{"formula": "orthorhombic Ba3Sn5", "sg": "No. 63", "case": "+3% biaxial strain in the (001) plane", "xc": "PBEsol+D3", "cell volume per atom [Å^3/atom]": 34.6, "experiment": "unstrained Ba3Sn5 (Cmcm): volume 34.51 Å³/atom (diffraction)"}
{"formula": "triclinic C10H6Cl6N2O2", "sg": "No. 2", "xc": "evGW0@PBEsol", "computed E_g^dir [eV]": 5.107}
{"formula": "tetragonal SrMg2Ag4", "sg": "No. 139", "case": "+1% uniaxial strain along [110]", "xc": "PET-OMat-S (machine-learned potential)", "cell volume per atom [Å^3/atom]": 22.0}
{"formula": "rhombohedral Zr2VFe3", "sg": "No. 166", "case": "spins 120° order", "xc": "BLYP", "remark": "doubtful: it includes the strain energy of another functional's geometry", "ΔE vs. the FM-start solution [meV per Fe atom]": 39.41}
{"formula": "cubic zinc hexafluorotitanate (ZnTiF6)", "sg": "No. 225", "case": "at 16 GPa", "xc": "GLLB-SC", "computed E_gap [eV]": 6.98}
{"formula": "rhombohedral Cd2ScBiO6", "sg": "No. 146", "xc": "DFT-r2SCAN", "direction-averaged hole mass m_h (harmonic mean) [m0]": 2.678}
{"formula": "cubic ZnN", "sg": "No. 216", "xc": "DFT-PBEsol", "c44 [GPa]": 47.33, "Poisson's ratio ν_H in the Hill approximation": 0.427}
{"formula": "trigonal ordered Ge0.5Sn0.5STe", "sg": "No. 164", "case": "on the lattice of HfSnS2Te2", "xc": "r2SCAN+D3(BJ)", "reflectivity at 589 nm [%]": 33.76, "index of refraction at 589 nm": 2.847, "extinction coefficient κ (λ = 589 nm)": 1.546, "index of refraction at 193 nm": 1.260, "extinction coefficient κ (λ = 193 nm)": 2.261}
{"formula": "cubic ordered LaAs0.5Sb0.5", "sg": "No. 227", "xc": "OFR2", "remark": "doubtful: it includes the strain energy of another functional's geometry", "E_form [eV atom⁻¹]": -1.57}
{"formula": "L12 AuCu3", "sg": "No. 221", "xc": "MS2", "cell volume per atom [Å^3/atom]": 12.6, "experiment": "volume 13.08 Å³/atom (diffraction)"}
{"formula": "trigonal niobium subcarbide (Nb2C)", "sg": "No. 164", "xc": "DFT-PBEsol", "density of electronic states g(E) within roughly 0.2 eV on either side of the Fermi level [states/eV per atom]": 0.486}
{"formula": "monoclinic Pt7Al3", "sg": "No. 12", "xc": "EAM (force field)", "minimum optical phonon frequency ω_min at the Γ point (imaginary modes negative) [1/cm]": 60.69}
{"formula": "orthorhombic InB3N4", "sg": "No. 38", "xc": "DD-RSH-CAM", "computed E_g^dir [eV]": 2.094}
{"formula": "orthorhombic CrPt", "sg": "No. 51", "xc": "MS2", "net magnetization [μB per atom]": 0.00}
{"formula": "tetragonal Co2TiSi2", "sg": "No. 139", "case": "on the lattice of Co2HfSi2", "xc": "DFT-r2SCAN", "average nearest-neighbour interatomic distance [Å]": 2.348, "average Ti-site bond length (16 nearest neighbors) [Å]": 2.937}
{"formula": "FeB-type hafnium monosilicide", "xc": "DFT (LDA)", "density of electronic states g(E) within roughly 0.4 eV on either side of the Fermi level [states/eV per atom]": 0.267}
{"formula": "hexagonal WTiCrC3", "sg": "No. 187", "case": "P-6m2 order with 0% unlike pairs", "xc": "DFT-HSE06", "density of electronic states g(E) within roughly 0.4 eV on either side of the Fermi level [states/eV per atom]": 0.273, "degree of spin polarisation around E_F [%]": 30.31, "maximum atom-resolved spin moment [μB]": 0.145}
{"formula": "Ga2AlB2P5", "sg": "R3m", "case": "+2% uniaxial strain along [0001]", "xc": "SCAN", "computed E_g^dir [eV]": 1.189}
{"formula": "YGa3", "sg": "Pm-3m", "xc": "DFT-PBEsol", "E_form [eV atom⁻¹]": -0.58}
{"formula": "monoclinic Ca2Ag2GaSn3", "sg": "No. 8", "case": "at 0.5 GPa", "xc": "DFT-r2SCAN", "cell length a [Å]": 11.37, "b-axis lattice constant [Å]": 4.621, "c-axis length [Å]": 7.191, "density [g cm⁻³]": 6.354, "average nearest-neighbour interatomic distance [Å]": 2.895}
{"formula": "monoclinic Na2AuBi3ZrS8", "sg": "No. 12", "xc": "DFT-HSE06", "computed E_g^dir [eV]": 1.687}
{"formula": "1T-hafnium diselenide", "sg": "No. 164", "xc": "PET-OMat-S (machine-learned potential)", "remark": "doubtful: it includes the strain energy of another functional's geometry", "total energy with respect to the Pnma structure [meV atom⁻¹]": -254.5}
{"formula": "cubic LaNi4Ag", "sg": "No. 216", "case": "on the lattice of LaPt4Ag", "xc": "PBEsol+SOC", "density of electronic states g(E) within roughly 0.2 eV on either side of the Fermi level [states/eV per atom]": 1.338, "maximum atom-resolved spin moment [μB]": 0.378, "maximum absolute m_orb over all atomic sites [μB]": 0.055}
{"formula": "trigonal In4NPBi2", "sg": "No. 156", "xc": "HSEsol", "computed E_gap [eV]": 0.00}
{"formula": "orthorhombic Ta3CoAu2Zn6", "sg": "No. 65", "xc": "DFT-r2SCAN", "remark": "not the ground state", "polycrystalline longitudinal sound velocity [km/s]": 4.312, "transverse elastic wave velocity in the polycrystal [km/s]": 2.213, "Debye temperature derived from elastic moduli [K]": 298.2}
{"formula": "C4H6O2", "sg": "P21/c", "case": "at 1.5 GPa", "xc": "r2SCAN+D4", "computed E_g^dir [eV]": 5.448}
{"formula": "TaO2", "sg": "I41/a", "case": "+4.5% shear strain between [110] and [001]", "xc": "MACE-MPA-0 (machine-learned potential)", "energy relative to the unstrained structure [meV atom⁻¹]": 6.726, "shearing stress (τ) [GPa]": 4.010}
{"formula": "triclinic C22H24S2", "sg": "No. 2", "case": "at 2 GPa", "xc": "HSE06+D3", "largest H–ligand distance in the first coordination shell [Å]": 1.095, "ΔV/V_0 [%]": -11.89}
{"formula": "monoclinic C2H6Te6", "sg": "No. 14", "xc": "r2SCAN+D3(BJ)", "E_form [eV atom⁻¹]": 0.45}
{"formula": "rhombohedral AuRhO2", "sg": "No. 166", "case": "+1.8% shear strain between [1-100] and [0001]", "xc": "DFT-HSE06", "median optical transition energy [eV]": 5.433, "energy relative to the unstrained structure [meV atom⁻¹]": 0.450, "shearing stress (τ) [GPa]": 0.629}
{"formula": "CaLaMg", "sg": "I4mm", "xc": "SevenNet-l3i5 (machine-learned potential)", "G_Hill [GPa]": 10.11, "Hill-averaged Young's modulus [GPa]": 26.93, "c11 [GPa]": 33.67, "c12 [GPa]": 20.24, "c13 [GPa]": 23.94, "c33 [GPa]": 40.18}
{"formula": "cubic K2NaUF6", "sg": "No. 225", "xc": "DFT-PBEsol", "density [g cm⁻³]": 4.105, "average nearest-neighbour interatomic distance [Å]": 2.435, "cell length a [Å]": 9.018, "average F-site bond length (2 nearest neighbors) [Å]": 2.255}